DFT results

Calculations on a (11$\bar{2}$0)-oriented film of barium fluorotitanate (BaTiF$_6$) (~7 Å thick, outermost F replaced by Br) with N12-SX yield a computed band-gap energy of 3.18 eV. With DFT (PBEsol), we obtain for BaAg$_2$SnTeS$_2$Se in P1, #1 a computed band-gap energy of 0.59 eV. With HISS, we obtain for the Hf$_2$TaMoSi$_2$(110) surface in Pmc2$_1$, #26 (film thickness 9.7 Å) a computed band-gap energy of 0.00 eV. Calculations on the (100) surface of Pt3Cu4 in C2/m (10.4 Å film) with hybrid DFT (HSE06) yield a computed band-gap energy of 0.00 eV. Calculations on the (10-10) surface of Mn5Ir in P-62m (7.6 Å film) with hybrid DFT (HSE06) yield a computed band-gap energy of 0.00 eV. With optB88-vdW, we obtain for Ca4MgS5 in Immm a computed band-gap energy of 2.50 eV. With hybrid DFT (HSE06), we obtain for a (100)-oriented film of IrZn$_8$ (≈8-Å-thick layer, film plane {110} in the underlying cubic frame, outermost Zn exchanged for Hg) a computed band-gap energy of 0.00 eV. Calculations on the Ca$_2$BiF(100) surface in P2$_1$/c, #14 (film thickness 8.8 Å) with BEEF-vdW yield a computed band-gap energy of 0.64 eV. Calculations on Hf$_3$Ta$_2$AlC$_2$ in Cm, #8 with BEEF-vdW yield a computed band-gap energy of 0.00 eV. Calculations on Hf$_2$Te$_3$Se$_3$ in Pm, #6 with HSEsol yield a computed band-gap energy of 0.00 eV. With HSE06+D3, we obtain for a two-dimensional crystal of Cd$_2$SnBr$_6$ in C2/m, #12 (2 ML) a computed band-gap energy of 3.35 eV. Calculations on the B$_4$P$_2$AsSb(010) surface in Cm, #8 (film thickness 5.0 Å) with hybrid DFT (HSE06) yield a computed band-gap energy of 0.52 eV. Calculations on the (0001) surface of potassium calcium bromide (KCaBr$_3$) in R$\bar{3}$, #148 (film thickness 14.3 Å) with hybrid DFT (HSE06) yield a computed band-gap energy of 5.60 eV. With hybrid DFT (HSE06), we obtain for Pd2Cd in P-1 a computed band-gap energy of 0.00 eV. Calculations on the Pt$_4$Cu$_3$Sn(100) surface in I4/mmm, #139 (film thickness 4.0 Å) with hybrid DFT (HSE06) yield a computed band-gap energy of 0.00 eV. With DFT (r2SCAN), we obtain for a (100) film of MgRh2Zn2 (about 14 Å thick (on the ordered crystal's own axes), with Al for the outermost Zn) a computed band-gap energy of 0.00 eV. Calculations on Ti$_3$Ir$_2$Pd in P4/mmm, #123 with hybrid DFT (HSE06) yield a computed band-gap energy of 0.00 eV. With DFT (r2SCAN), we obtain for the (110) surface of Fe2Ge in I4/mmm (10.8 Å film) a computed band-gap energy of 0.00 eV. Calculations on the Nb$_2$Ru$_6$B(111) surface in Fm$\bar{3}$m, #225 (film thickness 9.1 Å) with HSE12 yield a computed band-gap energy of 0.00 eV. Calculations on the Ag$_3$SeF$_2$(010) surface in Immm, #71 (film thickness 7.7 Å) with TM yield a computed band-gap energy of 0.00 eV. With DFT (PBEsol), we obtain for AgZnAlTe3 in P1 a computed band-gap energy of 0.65 eV. Calculations on a two-dimensional crystal of Hf$_2$TiSe$_4$Te$_2$ in Cm, #8 (1-layer-thick film) with optB88-vdW yield a computed band-gap energy of 0.00 eV. Calculations on the Pb$_2$SeTe(100) surface in I4$_1$/amd, #141 (film thickness 12.6 Å) with DFT (PBEsol) yield a computed band-gap energy of 0.71 eV. Measurements on bulk PbSe0.5Te0.5 (alloy, Fm-3m) find a band gap of 0.3 eV (300 K, optical gap). With r²SCAN+D3(BJ), we obtain for the (11$\bar{2}$0) surface of silver indium diselenide (AgInSe$_2$) in R3m, #160 (film thickness 8.6 Å) a computed band-gap energy of 1.04 eV. When bulk AgInSe2 (chalcopyrite, I-42d) is measured, the band gap is 1.2 eV (298 K).